Computed values

DFT (PBE) run on Si4Ti2VZr (Pmm2), at 4 GPa finished: DOS near EF (about ±0.2 eV) = 0.563 states/eV per atom
r2SCAN+rVV10 run on GeSn2ZnO4 (Imm2), at 3 GPa finished: mean atomic volume = 14.8 Å³/atom
DFT (LDA) run on Ni3ZnC (Pm-3m) finished: calculated energy gap = 0.00 eV
WC run on CuMnSb (I-4m2), biaxially strained by +2% in the (001) plane finished: DOS near EF (about ±0.4 eV) = 0.374 states/eV per atom, largest atomic spin magnetic moment = 3.972 Bohr magnetons [lab value: unstrained CuMnSb (F-43m): ordered moment = 3.8 μB (single crystal, for Mn, single-crystal neutron diffraction at low temperature)]
DFT (PBEsol) run on Pb2SSe, 2D sheet, biaxially strained in plane by +0.5% finished: calculated energy gap = 1.27 eV
PBE+D3 run on zinc blende strontia finished: energy difference ΔE vs. the rock salt (B1) structure = 192.2 meV/atom
PET-OMat-S (machine-learned potential) run on Pt3Al (Pm-3m), +0.8% biaxial strain in the (001) plane finished: mean atomic volume = 15.1 Å³/atom
DFT (PBEsol) run on AlAs3B6N4 (Cm) finished: DOS near EF (about ±0.4 eV) = 0.134 states/eV per atom
DFT (PBEsol) run on GeNbO6Ta (P4_2nm) finished: direction-averaged hole mass mh (harmonic mean) = 0.996 mₑ
MACE-MPA-0+D3(BJ) (machine-learned potential) run on antimony tritelluride (Pnma) finished: lowest zone-center optical phonon frequency (negative if imaginary) = 10.77 cm-1
HSE06@PBE run on AsGe2P3Zn2 (C2), at 4.5 GPa finished: calculated minimum direct band gap = 1.868 eV
hybrid DFT (HSE06) run on H6LiSrTi (F-43m) finished: largest atomic spin magnetic moment = 0.770 Bohr magnetons
DFT (r2SCAN) run on N2NbZr (Imma), uniaxially strained by -0.5% along [100] finished: a = 6.336 Å, length of lattice vector b = 8.997 Å, c-axis lattice parameter = 6.371 Å, mass density = 7.760 g/cm3, mean nearest-neighbour (NN) spacing = 2.241 Å, distance from niobium to the closest atom in its first coordination shell = 2.232 Å
DFT (PBEsol) run on Cd4MgS6Zn (P3m1), biaxially strained by +1.2% in the (10-10) plane finished: direction-averaged hole mass mh (harmonic mean) = 0.440 mₑ, strain energy = 1.637 meV/atom, avg. in-plane stress (+ = tension) = 1.051 GPa
DFT (r2SCAN) run on CGe2Si (P3m1), at 8 GPa finished: ΔV/V0 = -7.550 %
GFN1-xTB (tight binding) run on SnC7 (Cm) (remark: doubtful: it relaxed to a cell whose proportions differ from the given one's by over 8%) finished: DOS near EF (about ±0.2 eV) = 0.270 states/eV per atom, Voigt–Reuss–Hill shear modulus = 77.95 GPa, VRH-averaged elastic modulus E = 197.6 GPa, VRH Poisson's ratio = 0.268, longitudinal acoustic velocity (polycrystalline average) = 7.276 km s⁻¹, polycrystalline shear wave velocity = 4.098 km s⁻¹
DFT (r2SCAN) run on aluminium phosphide (P-6m2) finished: calculated energy gap = 0.00 eV [lab value: AlP (F-43m): band gap = 2.5 eV (0 K)]
DFT (LDA) run on IrRu (P-6m2) finished: resistivity–mean free path product in the basal plane = 5.091 10⁻¹⁶ Ω m², ρλ product along [001] = 4.744 10⁻¹⁶ Ω m²
DFT (PBE) run on AlAsInSb (Pmm2) finished: mass density = 4.737 g/cm3, mean nearest-neighbour (NN) spacing = 2.617 Å, a = 4.348 Å, length of lattice vector b = 4.397 Å, c-axis lattice parameter = 6.206 Å, mean distance d_avg of the 4 nearest atoms from the Al site = 2.613 Å
DFT (PBEsol) run on AgPd2Sn (R3m) finished: DOS near EF (about ±0.2 eV) = 0.347 states/eV per atom
DFT (PBEsol) run on double perovskite BYNO, under +1.8% shear between [110] and [001] finished: strain energy = 1.005 meV/atom, tangential stress = 1.187 GPa
DFT (r2SCAN) run on MoReS4 (P-6m2) finished: DOS near EF (about ±0.2 eV) = 0.543 states/eV per atom
SevenNet-l3i5 (machine-learned potential) run on HfVO4 (I-4m2) finished: mean atomic volume = 12.8 Å³/atom
DFT (r2SCAN) run on epsilon-iron monosilicide finished: lowest zone-center optical phonon frequency (negative if imaginary) = 232.9 cm-1
DFT (PBEsol) run on GeNi2Si (Pmc2_1), uniaxially strained by -1.5% along [100] finished: DOS near EF (about ±0.2 eV) = 0.293 states/eV per atom, strain energy = 0.796 meV/atom, longitudinal stress in uniaxial tension (+) or compression (−) = -1.487 GPa
DFT (LDA) run on AlAsGaSb (P3m1), uniaxially strained by +0.8% along [0001] finished: lowest zone-center optical phonon frequency (negative if imaginary) = 52.38 cm-1
DFT (PBEsol) run on Ge4Ni2PdPt (Pm), biaxially strained by +1.2% in the (001) plane finished: DOS near EF (about ±0.2 eV) = 0.266 states/eV per atom, strain energy = 2.729 meV/atom, avg. in-plane stress (+ = tension) = 2.615 GPa
DFT (r2SCAN) run on TiPtSi (Pnma), +2.4% biaxial strain in the (100) plane finished: strain energy = 17.95 meV/atom, avg. in-plane stress (+ = tension) = 8.043 GPa
PBE+D4 run on indium (I4/mmm), at 4 GPa (remark: doubtful: it relaxed to a cell whose proportions differ from the given one's by over 8%) finished: calculated energy gap = 0.00 eV [lab value: In (I4/mmm) at ambient pressure: band gap = 0 eV (a metal, no gap)]
RPBE run on elpasolite CLLC finished: mean atomic volume = 34.7 Å³/atom
HSE06@PBE run on AlO6Y3 (R3), uniaxially strained by -2.4% along [11-20] finished: calculated minimum direct band gap = 6.617 eV
DFT (PBE) run on SrY2Si2 (P4mm), +1% uniaxial strain along [001] finished: strain averaged over the two transverse directions = -0.341 %